Within GGA-PBE, Ruddlesden–Popper Ba3Zr2O7 is found to have a theoretical VBM–CBM gap of 3.1 eV. MgZnO2 (space group P-6m2) (+1.6% uniaxial strain along [0001]) was studied in PBEsol+D3(BJ), where its theoretical VBM–CBM gap equals 1.3 eV. As measured, Mg0.5Zn0.5O (alloy) has a band gap of 4.5 eV (film, metastable solid solution). Within r²SCAN, Hf2Nb2Mo2C5 (space group Cm) (-1.6% biaxial strain in the (001) plane) is found to have a theoretical VBM–CBM gap of 0.0 eV. Lu2YSc3O9 (space group P3m1) (-1.5% biaxial strain in the (0001) plane) was studied in HSE, where its theoretical VBM–CBM gap equals 5.2 eV. Within DFT-LDA, YPaO4 (space group I41/amd) (+4.5% biaxial strain in the (001) plane) is found to have a theoretical VBM–CBM gap of 2.5 eV. orthorhombic tridymite (silicon dioxide) (space group C2221) (+1.5% uniaxial strain along [010]) was studied in HSE06+D3(BJ)-ATM, where its theoretical VBM–CBM gap equals 7.3 eV. In the lab, unstrained SiO2 (phase not stated) shows a band gap of 9.0 eV (300 K). Within GW (G0W0 from PBE), ScN (space group P63/mmc) is found to have a theoretical VBM–CBM gap of 1.6 eV. Experimentally, ScN (Fm-3m) has a band gap of 0.9 eV. Within GGA-PBEsol, Ge2Si (space group Fm-3m) (on the lattice of Ni2Si) is found to have a theoretical VBM–CBM gap of 0.0 eV. Within DFT-LDA, ZnFeSe2 (space group P-4m2) (remark: not the ground state) is found to have a theoretical VBM–CBM gap of 0.0 eV. Within r²SCAN, NbMoCN (space group R3m) (-2% biaxial strain in the (0001) plane) is found to have a theoretical VBM–CBM gap of 0.0 eV. Pt2InP (space group Pmn21) (+2% uniaxial strain along [001], other dimensions held) was studied in DFT-LDA, where its theoretical VBM–CBM gap equals 0.0 eV. SnPtS4 (space group P-3m1) was studied in GW (G0W0 from PBE), where its theoretical VBM–CBM gap equals 1.3 eV. GeTi3O8 (space group C2) was studied in HSE, where its theoretical VBM–CBM gap equals 5.1 eV. cubic barium tin oxide (space group Pm-3m) was studied in GGA-PBEsol, where its theoretical VBM–CBM gap equals 0.8 eV. In experiments on it, the band gap is 3.1 eV (perovskite). Pd2SbHg (space group Fm-3m) was studied in DFT-LDA, where its theoretical VBM–CBM gap equals 0.0 eV. KCrH3 (space group Pm-3m) was studied in GGA-PBE, where its theoretical VBM–CBM gap equals 0.0 eV. Within WC, SnGeSi2O8 (space group Cmm2) (+3.6% uniaxial strain along [100], other dimensions held) is found to have a theoretical VBM–CBM gap of 1.8 eV. Within GGA-PBE, HfN (space group P63/mmc) (+3% biaxial strain in the (0001) plane, other dimensions held) is found to have a theoretical VBM–CBM gap of 0.0 eV. As measured, unstrained HfN (Fm-3m) has a band gap of 0 eV (a metal, no gap). A sheet of WMoO6 was studied in GGA-PBEsol, where its theoretical VBM–CBM gap equals 1.1 eV. Mo4SSeTe6 (space group P3m1) (-0.8% biaxial strain in the (0001) plane) was studied in r²SCAN+rVV10, where its theoretical VBM–CBM gap equals 0.3 eV. SrMgS2 (space group R-3m) (-1% uniaxial strain along [11-20]) was studied in HSE06@PBE, where its theoretical VBM–CBM gap equals 3.7 eV. MoWCo4 (space group P-6m2) was studied in r²SCAN, where its theoretical VBM–CBM gap equals 0.0 eV. Within GGA-PBE, alpha-Ga2O3 (space group R-3c) is found to have a theoretical VBM–CBM gap of 2.4 eV. As measured, it has a band gap of 5.1 eV (α, corundum). zinc-blende AlP (space group F-43m) was studied in rSCAN, where its theoretical VBM–CBM gap equals 1.9 eV. As measured, AlP (F-43m) has a band gap of 2.45 eV (300 K, indirect absorption edge).